Simulation summary

Pt$_9$Mn$_2$Ta (P4/mmm); DFT-r2SCAN (remark: metallic, and in good metals electrons carry most of the heat); bulk modulus divided by modulus of rigidity: 2.48; longitudinal speed of sound: 4.47 km/s; transverse sound velocity: 2.29 km/s; mean acoustic wave velocity: 2.56 km/s; Debye characteristic temperature: 308 K; κ$_{min}$: 0.82 W/m·K
GaAg$_2$LaGe (P4/nmm); DFT-r2SCAN; ρλ product along the least favorable axis: 24.4 ×10⁻¹⁶ Ω m²
InPd$_2$Zr$_2$ (P4$_2$/mnm); DFT-r2SCAN; real permittivity ε′ at 633 nm: 3.6; absorptive part ε$_2$ of the complex permittivity for 633 nm light: 25
In$_3$AuYb$_3$Ge$_2$ (P$\bar{6}$2m); DFT-HSE06; computed VBM–CBM gap: 0.00 eV; vs experiment: band gap 0 eV (metallic, no gap)